Computed values

| Formula | Space group | Case | experiment | Functional | Remark | Result |
|---|---|---|---|---|---|---|
| ordered GaP0.75As0.25 | R-3m | - | - | HSE06 | - | lowest optical phonon at the zone centre (negative if imaginary) -86.84 cm⁻¹ |
| La-Ag-Ga-Al compound LaAgGa2Al | Imm2 | - | - | PBEsol | - | volume 20.2 Å³/atom |
| titanium aluminum nitride (Ti2AlN) | P63/mmc | - | - | BEEF-vdW | - | density of states within about 0.2 eV of the Fermi level 0.480 states/eV per atom |
| Al7PSb6 | I-4m2 | - | - | rev-vdW-DF2 | - | computed smallest direct gap 0.864 eV |
| lithium barium zirconium sulfide (Li2Ba2ZrS5) | C2/m | -1% (001) biaxial strain | - | r2SCAN | - | lattice constant a 13.52 Å; lattice constant b 3.988 Å; lattice constant c 9.755 Å; density 3.860 g/cm³; mean distance to the nearest neighbour 2.547 Å; shortest distance from Zr to its first shell of neighbours 2.536 Å |
| GdSeF | P4/nmm | - | - | PBEsol | - | net magnetic moment 2.33 μB/atom |
| Ti2Rh | I4/mmm | -3.6% biaxial strain in the (001) plane, other dimensions held | - | HSE06 | - | mean Fermi velocity 6.189 10⁵ m/s; energy relative to the unstrained cell 59.42 meV/atom; mean in-plane stress, positive in tension -18.89 GPa |
| HfNbCGa | P63mc | with the lattice vectors of HfNbCSn | - | OFR2 | - | density of states within about 0.2 eV of the Fermi level 0.320 states/eV per atom |
| Mg3HgTe4 | P-43m | - | - | r2SCAN | doubtful | mean lattice thermal conductivity at 300 K 2.464 W/(m K); mean lattice thermal conductivity at 300 K with a single isotope of each element 2.512 W/(m K) |
| Ta3Cu | Pm-3n | - | - | r2SCAN | without LO-TO splitting | highest zone-center phonon frequency 252 cm-1 |
| BaGaAlTe4 | P4/nbm | - | - | PBEsol | - | elastic Debye temperature 168.6 K |
| Zr-Fe-Zn compound Zr3FeZn2 | P4/mmm | - | - | PBEsol | - | transverse speed of sound in a polycrystal 2.169 km/s; elastic Debye temperature 283.0 K |
| WRh2 | Cmcm | - | - | r2SCAN-L | - | density of states within about 0.2 eV of the Fermi level 0.829 states/eV per atom |
| cobalt monosilicide | Pnma | +2.4% biaxial strain in (001), no Poisson relaxation | - | SCAN | - | density of states within about 0.2 eV of the Fermi level 0.576 states/eV per atom |
| Ge2BiSbTe5 | Cm | - | - | r2SCAN | - | density 6.285 g/cm³; mean distance to the nearest neighbour 2.815 Å; lattice constant a 13.71 Å; lattice constant b 6.132 Å; lattice constant c 9.690 Å; β of the conventional cell 133.8 ° |
| InB3As4 | R3m | 10 GPa | - | PBEsol | without LO-TO splitting | highest zone-center phonon frequency 738 cm-1 |
| PbSnSSe | P2/m | -1.5% [100] uniaxial strain, lateral dimensions fixed | - | PET-OMat-S (machine-learned potential) | - | lowest optical phonon at the zone centre (negative if imaginary) -58.45 cm⁻¹ |
| Zr4Pt4PbGeSn2 | Cm | - | - | PET-OMAD-S (machine-learned potential) | - | elastic Debye temperature 279.9 K |
| Pt-Al compound PtAl3 | R-3m | - | - | r2SCAN | - | density 7.350 g/cm³; mean distance to the nearest neighbour 2.640 Å; lattice constant a 2.944 Å; lattice constant c 24.93 Å; mean distance from the Al site to its 12 nearest neighbours 2.829 Å |
| BaMgPF | P4/nmm | - | - | PET-MAD-S 1.6+D3(BJ) (machine-learned potential) | - | volume 21.8 Å³/atom |
| ordered Ga0.2Al0.8P | I-4 | - | - | PBEsol | - | long-wavelength refractive index (mean over directions) 2.956 |
| strontium rhodium arsenide (SrRhAs) | P63/mmc | - | - | HSE06 | - | bulk modulus 80 GPa |
| β-NbNO | - | +1.5% (010) biaxial strain | - | PBEsol | without LO-TO splitting | highest zone-center phonon frequency 786 cm-1 |
| cesium calcium phosphide (CsCaP) | P4/nmm | -0.5% (001) biaxial strain | - | r2SCAN | - | energy relative to the unstrained cell 0.256 meV/atom; mean in-plane stress, positive in tension -0.237 GPa |
| bismuth oxyselenide | Immm | - | - | vdW-DF3-opt2 | without LO-TO splitting | highest zone-center phonon frequency 337 cm-1 |
| LaHSe2 | P21/m | on the lattice of LaHS2 | - | r2SCAN+D3(BJ) | - | computed band gap 1.87 eV |
| chromium monoboride | Cmcm | - | a = 2.967, b = 7.853, c = 2.927 Å (polycrystal, X-ray diffraction, on the paper's own axes), density = 6.2 g/cm³ (single crystal) | r2SCAN | - | lattice constant a 2.904 Å; lattice constant b 7.794 Å; lattice constant c 2.901 Å; density 6.352 g/cm³; mean distance to the nearest neighbour 1.958 Å; shortest distance from Cr to its first shell of neighbours 2.146 Å |
| Ta-Nb-Mo-W compound Ta2Nb4Mo3W3 | Cm | - | - | PBEsol | - | computed band gap 0.00 eV |
| La3Zn2Ga | P4/mmm | +1.5% biaxial strain in the (100) plane | - | HSE06 | without LO-TO splitting | highest zone-center phonon frequency 117 cm-1 |
| tungsten indium silicide (W2InSi3) | P4mm | - | - | SCAN | - | density of states within about 0.2 eV of the Fermi level 0.368 states/eV per atom |
| Mg2SbN | R-3m | - | - | PBEsol | - | volume 16.6 Å³/atom |
| SrAlGa4 | P6/mmm | - | - | PBEsol | - | volume 20.0 Å³/atom |